DFT results

DFT-HSE06 predicts that CdHg2ZnS4 in I-42m has a theoretical band gap of 1.4 eV. HSE03 gives a (100) slab of Pb3SeTe2 in Pmmn, No. 59 (8.9 Å thin film) a theoretical band gap of 1.2 eV. rev-vdW-DF2 gives PtSeS in P3m1 a theoretical band gap of 0.0 eV. r2SCAN+D3(BJ) gives a 2D form of Pt2PdSe6 in P-31m, No. 162 (1-layer) a theoretical band gap of 1.2 eV. DFT (LDA) gives a (11-20) slab of InCrO2 in R-3m, No. 166 (9.0 Å thin film) a theoretical band gap of 0.0 eV. DFT-HSE06 gives a (101) slab of CaLa4Au5 in P4/mmm, No. 123 (10.8 Å thin film) a theoretical band gap of 0.0 eV. DFT-HSE06 predicts that a (100) slab of FrNa2SbS4 in I-42m, No. 121 (7.3 Å thin film) has a theoretical band gap of 3.4 eV. r2SCAN+D3(BJ) predicts that ZrTiNi4Te6 in Pm, No. 6 has a theoretical band gap of 0.0 eV. DFT-PBEsol gives Cd3Zn2S5 in Imm2, No. 44 a theoretical band gap of 1.3 eV. PBEsol+SOC gives a (100) film of Pt4In (about 9 Å thick ({310} on the underlying cubic axes), with Ni for the outermost Pt) a theoretical band gap of 0.0 eV. As measured, Bi2Te3 (R-3m) has a band gap of 0.1 eV (film, 2 layers, Scanning tunnelling spectroscopy). r2SCAN+D3(BJ) gives a 2D form of rhombohedral Bi2Te3 (2L) a theoretical band gap of 0.9 eV. rMS-RPBEl gives Ta5MoSi8 in Amm2, No. 38 a theoretical band gap of 0.0 eV. DFT-HSE06 gives the (11-20) surface of BaAgBi in P-6m2 (9.7 Å film) a theoretical band gap of 0.4 eV. DFT-r2SCAN predicts that a (100) slab of In3AsSSe2 in Pmn21, No. 31 (8.2 Å thin film) has a theoretical band gap of 1.5 eV. DFT-HSE06 gives AuSnAs in P3m1, No. 156 a theoretical band gap of 0.0 eV. DFT-HSE06 predicts that Si8C2Sn5Ge in I-42m, No. 121 has a theoretical band gap of 0.0 eV. PBEsol+DMFT predicts that a (11-20) slab of PtCoGe in P3m1, No. 156 (4.0 Å thin film) has a theoretical band gap of 0.0 eV. DFT-r2SCAN predicts that a (11-20) slab of SrPtGa in P-6m2, No. 187 (10.8 Å thin film) has a theoretical band gap of 0.0 eV. HSEsol gives a (10-11)-oriented film of Na2Li2PbSb2 (~8 Å thick, indexed on the ordered crystal's axes, outermost Li replaced by Cu) a theoretical band gap of 0.6 eV. HSEsol predicts that V9Ir in C2/m, No. 12 has a theoretical band gap of 0.0 eV. In experiments on Ga2O3 (R-3c), the band gap is 5.1 eV (α, corundum). DFT-HSE06 gives α-Ga2O3 a theoretical band gap of 4.6 eV. DFT-r2SCAN predicts that the (100) surface of BaSr3Pd in I4mm (9.1 Å film) has a theoretical band gap of 0.0 eV. DFT-PBEsol gives Na2ZnSiSe4 in I-4 a theoretical band gap of 2.1 eV. DFT-PBEsol predicts that the (010) surface of Cd2Zn3Se2Te3 in Cm (8.6 Å film) has a theoretical band gap of 1.6 eV. DFT-HSE06 gives the (10-10) surface of ScZr2Zn6 in P6/mmm (6.4 Å film) a theoretical band gap of 0.0 eV. As measured, GeTe2 (phase not stated) has an optical gap of 0.82 eV (film, annealed at 100 °C, partly crystallised, Tauc plot). DFT-HSE06 gives GeTe2 in P-3m1, No. 164 a theoretical band gap of 0.0 eV. rVV10 gives a sheet of NbS2Br2 in C2/m (2 layers) a theoretical band gap of 1.4 eV. DFT-r2SCAN gives a (110) slab of Hf2Zn2Ga in Cmmm, No. 65 (4.0 Å thin film) a theoretical band gap of 0.0 eV. HSE03 gives a (001) slab of Ti2TaSi6 in C222, No. 21 (6.5 Å thin film) a theoretical band gap of 0.0 eV. DFT-r2SCAN predicts that Zr2Rh3Ni3 in Pmmm, No. 47 has a theoretical band gap of 0.0 eV. DFT-HSE06 predicts that a (100) slab of InAu7Ge2 in I4/mmm, No. 139 (8.7 Å thin film) has a theoretical band gap of 0.0 eV. DFT-PBEsol predicts that a (001) slab of NaFeGe2O6 pyroxene (7.9 Å thin film) (remark: not the ground state) has a theoretical band gap of 0.0 eV.